{"formula": "TiSiC2", "sg": "P3m1, #156", "case": "(11-20) surface plane, slab thickness = 4.9 Å", "xc": "RPBE", "remark": "doubtful: it includes the strain energy of another functional's geometry", "surface energy [J/m2]": 1.81}
{"formula": "Sb2Se3", "sg": "Pnma, #62", "case": "V_Sb[0] defect (5-fold site), supercell of 40 atoms, under antimony-rich conditions", "xc": "MACE-MPA-0+D3(BJ) (machine-learned potential)", "defect formation energy [eV]": 1.76}
{"formula": "Sb2SeTe2", "sg": "R3m, #160", "case": "two-dimensional structure, 1L nanosheet", "xc": "PBE+D3(BJ)", "remark": "doubtful", "electron affinity [eV]": 4.56}
{"formula": "RuIn3", "sg": "P42/mnm, #136", "case": "(001) surface plane, slab thickness = 3.6 Å", "xc": "r2SCAN", "theoretical band gap [eV]": 0.00}
{"formula": "TaW3", "sg": "R-3m, #166", "xc": "PBE", "density of states within about 0.2 eV of the Fermi level [states/eV per atom]": 0.363, "mean Fermi velocity [10⁵ m/s]": 7.486, "shear modulus (Hill average) [GPa]": 123.5, "Young's modulus (Hill average) [GPa]": 322.4, "elastic constant C11 [GPa]": 439.3, "elastic constant C12 [GPa]": 191.8}
{"formula": "ordered Bi2Se0.5S0.5", "sg": "P-3m1, #164", "case": "Te_S defect, site fraction 1/6", "xc": "PBE+D3(BJ)", "lattice constant a [Å]": 4.152, "lattice constant c [Å]": 23.85, "mean distance from the doped site to its 3 nearest neighbours [Å]": 3.112, "change in volume per atom [%]": 1.624}
{"formula": "Nb2MoReS8", "sg": "Pmm2, #25", "xc": "PBE", "remark": "doubtful", "density of states within about 0.4 eV of the Fermi level [states/eV per atom]": 0.241}
{"formula": "Bi2SeS2", "sg": "Pm, #6", "xc": "PBE+D3(BJ)", "hole mass (harmonic mean over directions) [m_e]": 0.288, "energy of mixing from Bi2S3 and Bi2Se3 in the R-3m structure [meV/atom]": 10.23}
{"formula": "MgTiO3", "sg": "C2/m", "xc": "MACE-MPA-0 (machine-learned potential)", "shear modulus (Hill average) [GPa]": 55.64, "Young's modulus (Hill average) [GPa]": 142.2, "Poisson's ratio (Hill average)": 0.278, "longitudinal speed of sound in a polycrystal [km/s]": 7.365, "transverse speed of sound in a polycrystal [km/s]": 4.085, "elastic Debye temperature [K]": 592.2, "observed": "MgTiO3 (R-3): Debye temperature 687 K (from elastic constants, from the density and sound velocities measured by Liebermann); MgTiO3 (ilmenite structure, R-3): longitudinal speed of sound 8.38 km/s (polycrystal), transverse speed of sound 4.49 km/s (polycrystal)"}
{"formula": "Cs3Bi2Br9", "sg": "P-3m1, #164", "xc": "MACE-MPA-0 (machine-learned potential)", "volume [Å³/atom]": 42.1, "observed": "volume 38.79 Å³/atom (diffraction)"}
{"formula": "VOCl", "sg": "Pmmn, #59", "case": "two-dimensional structure, 1L nanosheet", "xc": "PBE+D3(BJ)", "cleavage energy [J/m2]": 0.26}
{"formula": "Na2AlGaF8", "sg": "Amm2, #38", "xc": "HSE06@PBE", "theoretical band gap [eV]": 8.09}
{"formula": "fluorite-type NiSi2", "case": "(111) surface plane, slab thickness = 18.7 Å", "xc": "PBE", "remark": "doubtful: it includes the strain energy of another functional's geometry", "surface energy [J/m2]": 1.01}
{"formula": "Al5NP4", "sg": "Imm2", "case": "(100) surface, 5.6 Å film", "xc": "HSE06@PBE", "ionization energy [eV]": 5.85}
{"formula": "TiMoN2", "sg": "P-3m1, #164", "xc": "PET-MAD-S 1.6 (machine-learned potential)", "volume [Å³/atom]": 9.9}
{"formula": "CdHgSSe", "sg": "R3m", "case": "Au substituting for Cd, 1 in 7", "xc": "PBEsol", "remark": "doubtful", "net spin moment of the cell [μB]": 0.499, "largest spin moment on one atom [μB]": 0.100}
{"formula": "FeAs2", "sg": "Pnnm", "case": "Sn substituting for As, 1 in 16", "xc": "PBEsol", "lattice constant a [Å]": 5.316, "lattice constant b [Å]": 5.953, "lattice constant c [Å]": 2.863, "mean distance from the doped site to its 4 nearest neighbours [Å]": 2.537, "change in volume per atom [%]": 2.115}
{"formula": "TiSnS4", "sg": "P3m1, #156", "case": "Ga_Sn defect, site fraction 1/4", "xc": "PBE+D3(BJ)", "remark": "doubtful", "net spin moment of the cell [μB]": 0.186, "largest spin moment on one atom [μB]": 0.016}
{"formula": "orthorhombic ZnSiN2", "sg": "Pna21", "case": "(100) surface, 10.5 Å film", "xc": "PBEsol", "ionization energy [eV]": 5.61}
{"formula": "Pt6GeGaSi", "sg": "P-6, #174", "xc": "SCAN", "remark": "doubtful: it includes the strain energy of another functional's geometry", "energy of mixing from Pt6GeSi2 and Pt6GeGa2 in the P-6 structure [meV/atom]": -17.37}
{"formula": "monoclinic InGaO3", "xc": "PBE", "shortest distance between two atoms [Å]": 1.850}
{"formula": "alpha-GeSe", "sg": "Pnma", "case": "sheet, 1 layer", "xc": "PBE+rVV10L", "electron affinity [eV]": 3.38, "observed": "GeSe (Pnma): electron affinity 4.27 eV (ionisation energy less the band gap)"}
{"formula": "GaAlNAs", "sg": "P3m1, #156", "case": "C_N defect, site fraction 1/9", "xc": "PBE+D3(BJ)", "density of states within about 0.4 eV of the Fermi level [states/eV per atom]": 0.112}
{"formula": "TlInS2-II", "sg": "R-3m, #166", "case": "(11-20) surface plane, slab thickness = 3.8 Å", "xc": "PBEsol", "ionization energy [eV]": 5.83}